Computed values

Na2BiSbO6 in R3, biaxially strained by +2% in the (0001) plane
functional: GGA-PBE
a-axis length: 5.644 angstrom
lattice constant c: 16.07 angstrom
density: 5.311 g cm⁻³
mean nearest-neighbor separation: 2.127 angstrom
smallest first-neighbour distance of bismuth: 2.155 angstrom
d_max from Bi to its first coordination shell: 2.188 angstrom

TaNbO5 (tantalum niobium oxide) in I4mm
functional: GGA-PBEsol
a-axis length: 5.238 angstrom
lattice constant c: 9.599 angstrom
density: 4.462 g cm⁻³
mean nearest-neighbor separation: 1.903 angstrom

InGaO3 in I4/mcm
functional: GGA-PBEsol
a-axis length: 5.440 angstrom
lattice constant c: 7.315 angstrom
density: 7.136 g cm⁻³
mean nearest-neighbor separation: 1.989 angstrom
smallest first-neighbour distance of indium: 2.231 angstrom
d_max from In to its first coordination shell: 2.231 angstrom

Ga2Al2SnO8 in C2/m, -1% biaxial strain in the (100) plane
functional: r²SCAN
a-axis length: 12.04 angstrom
b-axis lattice constant: 3.024 angstrom
lattice constant c: 9.372 angstrom
density: 5.093 g cm⁻³
mean nearest-neighbor separation: 1.832 angstrom
smallest first-neighbour distance of gallium: 1.915 angstrom

V3Co2NiSi3 in P3m1, -0.8% uniaxial strain along [1-100]
functional: GGA-PBE
a-axis length: 3.805 angstrom
lattice constant c: 9.665 angstrom
density: 5.640 g cm⁻³
mean nearest-neighbor separation: 2.326 angstrom
smallest first-neighbour distance of nickel: 2.327 angstrom
d_max from Ni to its first coordination shell: 2.583 angstrom

lithium niobate-type TiFeO3
functional: GGA-PBE
a-axis length: 5.115 angstrom
lattice constant c: 13.82 angstrom
density: 4.827 g cm⁻³
mean nearest-neighbor separation: 1.942 angstrom
smallest first-neighbour distance of iron: 2.055 angstrom
d_max from Fe to its first coordination shell: 2.119 angstrom
measured: a = 5.124, c = 13.747 Å (LiNbO3-type, hexagonal setting, synchrotron powder XRD), density = 4.9 g/cm³ (wangdaodeite (LiNbO3 type))

B2 ruthenium aluminide, biaxially strained by -1% in the (111) plane
functional: GGA-PBEsol
a-axis length: 2.963 angstrom
density: 8.179 g cm⁻³
mean nearest-neighbor separation: 2.556 angstrom
smallest first-neighbour distance of ruthenium: 2.556 angstrom
d_max from Ru to its first coordination shell: 2.594 angstrom
εzz (z normal to the (111) plane): 0.676 %
measured: unstrained RuAl (Pm-3m): a = 2.992 Å (diffraction); unstrained RuAl (B2, Pm-3m): density = 7.95 g/cm³

TiGeO4 in Cmmm, biaxially strained by +1.6% in the (001) plane
functional: GGA-PBE
a-axis length: 6.581 angstrom
b-axis lattice constant: 6.609 angstrom
lattice constant c: 2.895 angstrom
density: 4.866 g cm⁻³
mean nearest-neighbor separation: 1.928 angstrom
smallest first-neighbour distance of titanium: 1.943 angstrom

WTiO4 (tungsten titanium oxide) in Pmn21
functional: GGA-PBE
a-axis length: 2.865 angstrom
b-axis lattice constant: 9.613 angstrom
lattice constant c: 4.812 angstrom
density: 7.410 g cm⁻³
mean nearest-neighbor separation: 1.951 angstrom

CsMnMo2O8 (cesium manganese molybdenum oxide) in P-1
functional: PBE+U
a-axis length: 5.648 angstrom
b-axis lattice constant: 5.734 angstrom
lattice constant c: 8.526 angstrom

hcp lutetium
functional: GGA-PBEsol
a-axis length: 3.448 angstrom
lattice constant c: 5.346 angstrom
density: 10.55 g cm⁻³
mean nearest-neighbor separation: 3.333 angstrom
measured: a = 3.505, c = 5.549 Å (hcp, 297 K), density = 9.84 g/cm³ (α, hcp, 293 K)

perovskite Ti3AlN
functional: GGA-PBEsol
a-axis length: 4.092 angstrom
density: 4.475 g cm⁻³
mean nearest-neighbor separation: 2.215 angstrom
measured: a = 4.112 Å (cubic)

La2YLuO6 (lanthanum yttrium lutetium oxide) in P3m1, uniaxial [0001] strain of +0.5%
functional: GGA-PBE
a-axis length: 3.794 angstrom
lattice constant c: 12.12 angstrom
density: 7.010 g cm⁻³
mean nearest-neighbor separation: 2.317 angstrom
smallest first-neighbour distance of oxygen: 2.185 angstrom
d_max from O to its first coordination shell: 3.132 angstrom

Hf3Ru3BiAsP in P-6
functional: GGA-PBEsol
a-axis length: 6.670 angstrom
lattice constant c: 3.892 angstrom
density: 12.78 g cm⁻³
mean nearest-neighbor separation: 2.546 angstrom
smallest first-neighbour distance of phosphorus: 2.417 angstrom
d_max from P to its first coordination shell: 2.657 angstrom

ordered Mg0.5Cd0.5Se in P3m1, biaxially strained by +0.75% in the (11-20) plane
functional: GGA-PBE
a-axis length: 4.331 angstrom
lattice constant c: 7.054 angstrom
density: 4.302 g cm⁻³
mean nearest-neighbor separation: 2.627 angstrom
smallest first-neighbour distance of cadmium: 2.668 angstrom
d_max from Cd to its first coordination shell: 2.685 angstrom

CrNiSb (chromium nickel antimonide) in P-62m, biaxially strained by +1% in the (0001) plane
functional: GGA-PBEsol
a-axis length: 6.510 angstrom
lattice constant c: 3.827 angstrom
density: 8.245 g cm⁻³
mean nearest-neighbor separation: 2.557 angstrom
smallest first-neighbour distance of antimony: 2.484 angstrom
d_max from Sb to its first coordination shell: 2.740 angstrom

Mg3H4Se5 in P-3m1, external pressure of 2 GPa
functional: PBE+D3(BJ)
a-axis length: 4.004 angstrom
lattice constant c: 14.60 angstrom
density: 3.865 g cm⁻³
mean nearest-neighbor separation: 1.879 angstrom
smallest first-neighbour distance of magnesium: 2.636 angstrom
d_max from Mg to its first coordination shell: 2.779 angstrom

intermetallic Mn2AuZn in P4/mmm
functional: GGA-PBEsol
a-axis length: 3.194 angstrom
lattice constant c: 5.689 angstrom
density: 10.65 g cm⁻³
mean nearest-neighbor separation: 2.657 angstrom

HfW2CN2 in P3m1, external pressure of 3 GPa
functional: r²SCAN
a-axis length: 3.057 angstrom
lattice constant c: 7.928 angstrom
density: 15.17 g cm⁻³
mean nearest-neighbor separation: 2.165 angstrom
smallest first-neighbour distance of hafnium: 2.209 angstrom
d_max from Hf to its first coordination shell: 2.232 angstrom

ordered CdS0.5Se0.5 in P3m1, biaxially strained by +1.5% in the (0001) plane
functional: GGA-PBEsol
a-axis length: 4.278 angstrom
lattice constant c: 6.792 angstrom
density: 5.179 g cm⁻³
mean nearest-neighbor separation: 2.567 angstrom
smallest first-neighbour distance of cadmium: 2.536 angstrom
d_max from Cd to its first coordination shell: 2.651 angstrom

FeAgGe4 in I4/mcm
functional: GGA-PBE
a-axis length: 6.048 angstrom
lattice constant c: 11.02 angstrom

1T-SnSe2 in P-3m1
functional: PBE+D3(BJ)
a-axis length: 3.835 angstrom
lattice constant c: 5.998 angstrom
density: 6.013 g cm⁻³
mean nearest-neighbor separation: 2.727 angstrom
smallest first-neighbour distance of selenium: 2.727 angstrom
d_max from Se to its first coordination shell: 2.727 angstrom
measured: a = 3.81, c = 6.14 Å (single crystal), density = 6.01 g/cm³ (trigonal)

monoclinic dicopper tin trisulfide, uniaxial [010] strain of -2.4%
functional: GGA-PBEsol
a-axis length: 6.662 angstrom
b-axis lattice constant: 11.15 angstrom
lattice constant c: 6.691 angstrom
density: 4.880 g cm⁻³
mean nearest-neighbor separation: 2.289 angstrom
smallest first-neighbour distance of tin: 2.406 angstrom
measured: Cu2SnS3 (Cc): a = 6.653, b = 11.537, c = 6.665 Å (single crystal, single-crystal X-ray diffraction, on the paper's own axes); unstrained Cu2SnS3 (monoclinic, Cc): density = 4.708 g/cm³ (X-ray density)

WAsI in Pm, biaxially strained by -4.5% in the (001) plane
functional: r2SCAN+D3(BJ)
a-axis length: 5.960 angstrom
b-axis lattice constant: 3.275 angstrom
lattice constant c: 13.49 angstrom
density: 9.729 g cm⁻³
mean nearest-neighbor separation: 2.624 angstrom
smallest first-neighbour distance of iodine: 2.718 angstrom

EuPbSeTe in R3m, biaxially strained by +0.75% in the (0001) plane
functional: GGA-PBEsol
a-axis length: 4.450 angstrom
lattice constant c: 21.61 angstrom
density: 7.603 g cm⁻³
mean nearest-neighbor separation: 3.083 angstrom
smallest first-neighbour distance of tellurium: 3.200 angstrom
d_max from Te to its first coordination shell: 3.228 angstrom

InGa2AlSb4 in Pmm2
functional: r²SCAN
a-axis length: 4.416 angstrom
b-axis lattice constant: 4.420 angstrom
lattice constant c: 12.50 angstrom
density: 5.228 g cm⁻³
mean nearest-neighbor separation: 2.689 angstrom
smallest first-neighbour distance of gallium: 2.668 angstrom

HfZrVSe6 in P3m1
functional: PBE+D3(BJ)
a-axis length: 3.621 angstrom
lattice constant c: 17.76 angstrom
density: 6.540 g cm⁻³
mean nearest-neighbor separation: 2.617 angstrom

ordered Sn0.5Ge0.5S0.25Se1.75 in Cm
functional: PBE+D3(BJ)
a-axis length: 24.59 angstrom
b-axis lattice constant: 3.701 angstrom
lattice constant c: 6.414 angstrom
density: 5.683 g cm⁻³
mean nearest-neighbor separation: 2.584 angstrom
conventional unit cell angle β: 104.5 degrees

InGaAlP3 (indium gallium aluminum phosphide) in P3m1, biaxially strained by -1% in the (0001) plane
functional: GGA-PBE
a-axis length: 3.958 angstrom
lattice constant c: 9.885 angstrom
density: 3.769 g cm⁻³
mean nearest-neighbor separation: 2.406 angstrom
smallest first-neighbour distance of aluminum: 2.366 angstrom
d_max from Al to its first coordination shell: 2.408 angstrom

CaF2-type cobalt disilicide
functional: GGA-PBE
a-axis length: 5.372 angstrom
density: 4.932 g cm⁻³
mean nearest-neighbor separation: 2.326 angstrom
measured: a = 5.356 Å (CaF2 structure, 298 K), density = 4.95 g/cm³ (cubic)

M-yttrium tantalate
functional: GGA-PBE
a-axis length: 7.036 angstrom
b-axis lattice constant: 11.08 angstrom
lattice constant c: 5.094 angstrom
density: 7.367 g cm⁻³
mean nearest-neighbor separation: 1.971 angstrom
conventional unit cell angle β: 130.7 degrees
measured: b = 10.922 Å (powder X-ray diffraction, on the paper's own axes); YTaO4 (phase not stated): density = 7.5 g/cm³ (Nb-activated phosphor)

fcc cobalt
functional: GGA-PBE
a-axis length: 3.514 angstrom
density: 9.020 g cm⁻³
mean nearest-neighbor separation: 2.485 angstrom
measured: a = 3.552 Å (β, fcc, 298 K), density = 8.8 g/cm³ (fcc, 298 K)